Computed values

crystal & symmetry & system & experiment & method & remark & result \\
\hline
SrMnNiGe2 & C2 & - & - & PBEsol+DMFT & - & maximum dynamically screened moment of a d shell in the paramagnetic state 2.315 Bohr magnetons; max. instantaneous d moment 2.868 Bohr magnetons \\
PbZnTe$_{2}$ & P4/mmm & - & - & PET-OMAD-S (machine-learned potential) & - & G$_{VRH}$ 20.85 GPa; VRH-averaged elastic modulus E 54.45 GPa; c$_{11}$ 74.35 GPa; c$_{12}$ 47.97 GPa; c$_{13}$ 19.44 GPa; c$_{33}$ 98.09 GPa \\
C$_{10}$H$_{6}$S$_{2}$ & P$\bar{1}$ & - & volume = 11.80 Å³/atom (298 K, diffraction) & r2SCAN+D3(BJ) & - & mean atomic volume 11.1 Å³/atom \\
SrCaNI & P-6m2 & - & - & PBEsol & - & directionally averaged hole effective mass (harmonic mean) 4.722 m_e; G$_{VRH}$ 30.81 GPa; VRH-averaged elastic modulus E 76.93 GPa; structural energy difference relative to the R$\bar{3}$m form -1.65 meV/atom; isotropic Poisson ratio (VRH) 0.249 \\
Y2Zn2Pb & P4/mbm & - & - & HSE06 & - & mean atomic volume 23.5 Å³/atom \\
RuCs$_{2}$F$_{6}$ & P$\bar{3}$m1 & - & - & mBEEF & - & total magnetic moment per atom 0.22 μ_B/atom \\
Ag$_{2}$Se (silver selenide) & Cmcm & keeping the Ag$_{2}$S lattice & - & HSE06 & doubtful: it relaxed to a cell whose proportions differ from the given one's by over 8% & K$_{0}$ 31 GPa \\
BaTiSe3 & P63/mmc & -1% uniaxial strain along [0001] & - & PBEsol & - & mean atomic volume 24.5 Å³/atom \\
Pd$_{3}$AuY$_{2}$ & P4mm & uniaxial strain ε = +1.5% along [100] & - & HISS & - & ΔE vs. the undeformed cell 0.757 meV/atom; applied uniaxial stress (σ > 0 for tension) 0.879 GPa \\
AsS (arsenic monosulfide) & Cmc2$_{1}$ & external pressure of 4.5 GPa & AsS (P21/c) at ambient pressure: band gap = 2.4 eV (single crystal, photoconductivity threshold) & r2SCAN+D3(BJ) & - & calculated bandgap 0.00 eV \\
CsAg2Br3 & Cmcm & - & - & SevenNet-0 (machine-learned potential) & without LO-TO splitting & ω$_{max}$(Γ) 159 1/cm \\
inverse Heusler Mn2CoGe & F-43m & - & - & r2SCAN & - & calculated bandgap 0.00 eV \\
YLa$_{7}$O$_{12}$ & Pm & (001)-plane biaxial strain: +1.6%, cell clamped out of plane & - & r2SCAN & - & ΔE vs. the undeformed cell 5.654 meV/atom; ⟨σ$_{∥}$⟩ (tension positive) 3.767 GPa \\
PbSr$_{5}$Te$_{6}$ & P$\bar{3}$1m & - & - & PBEsol & - & mean atomic volume 36.3 Å³/atom \\
Al$_{5}$Zn$_{3}$Sr$_{2}$ & P$\bar{4}$m2 & - & - & PET-OMAD-S (machine-learned potential) & - & K$_{0}$ 54 GPa \\
PrRhNiPbSb & P4/nmm & - & - & PET-OMat-S (machine-learned potential) & without LO-TO splitting & ω$_{max}$(Γ) 243 1/cm \\
Co2S3 & R-3c & - & - & AM05 & - & electronic density of states near the Fermi level (within about 0.2 eV) 0.304 states/eV per atom \\
SbCl5 & P63/mmc & - & - & MS0 & doubtful & directionally averaged hole effective mass (harmonic mean) 4.860 m_e \\
Pt3AgCu4 & Pmm2 & -3% uniaxial strain along [010] & - & r2SCAN & - & mean atomic volume 13.7 Å³/atom \\
Co$_{2}$La$_{2}$Ge & R$\bar{3}$m & - & - & MACE-MPA-0 (machine-learned potential) & doubtful: the cell is unstable against strain in DFT & c$_{44}$ 11.93 GPa; isotropic Poisson ratio (VRH) 0.320; longitudinal sound speed in the polycrystalline material 3.576 km/s; transverse sound velocity v$_{t}$ of the polycrystalline aggregate 1.842 km/s; elastic Debye temperature θ$_{D}$ 214.1 K \\
C$_{22}$H$_{14}$N$_{2}$ & P2$_{1}$/c & - & volume = 9.59 Å³/atom (293 K, diffraction) & BEEF-vdW & - & mean atomic volume 10.3 Å³/atom \\
PbHgZnTe3 & I4mm & at 3 GPa & - & r2SCAN & - & electronic density of states near the Fermi level (within about 0.2 eV) 0.432 states/eV per atom \\
Cd3HgTe4 & Pm-3m & - & - & r2SCAN & - & mean atomic volume 28.2 Å³/atom \\
CdZn4SeTe4 & Imm2 & - & - & SevenNet-l3i5 (machine-learned potential) & - & G$_{VRH}$ 18.14 GPa; VRH-averaged elastic modulus E 47.92 GPa; isotropic Poisson ratio (VRH) 0.321; longitudinal sound speed in the polycrystalline material 3.567 km/s; transverse sound velocity v$_{t}$ of the polycrystalline aggregate 1.831 km/s; elastic Debye temperature θ$_{D}$ 197.4 K \\
NiMoNb$_{2}$Ti$_{2}$ & P4mm & - & - & PBEsol & - & heat of formation -0.12 eV atom⁻¹ \\
Co5Ru4 & I4/mmm & on the lattice of Co5Pt4 & - & rSCAN & - & total magnetic moment per atom 1.38 μ_B/atom \\
ZrHf$_{5}$S$_{3}$ & R3 & - & - & PBEsol & - & heat of formation -1.11 eV atom⁻¹ \\
Mo$_{2}$ZrS$_{8}$ & P$\bar{3}$m1 & - & - & GFN1-xTB (tight binding) & - & average electron effective mass 1.61 m_e \\
PdIn2 & Fm-3m & - & - & r2SCAN & - & a-axis length 6.394 Å; mass density 8.538 g/cm³; average nearest-neighbor distance 2.769 Å \\
FeTlO3 & R-3 & +2.25% [1-100]/[11-20] shear strain & - & LDA & - & total magnetic moment per atom 0.00 μ_B/atom \\
BiAg$_{3}$O$_{4}$ & I$\bar{4}$2m & - & - & r2SCAN+rVV10 & - & heat of formation -0.35 eV atom⁻¹ \\
WMoBa$_{6}$O$_{12}$ & R$\bar{3}$ & (10$\bar{1}$0)-plane biaxial strain: +2%, cell clamped out of plane & - & r2SCAN & doubtful & average electron effective mass 1.73 m_e \\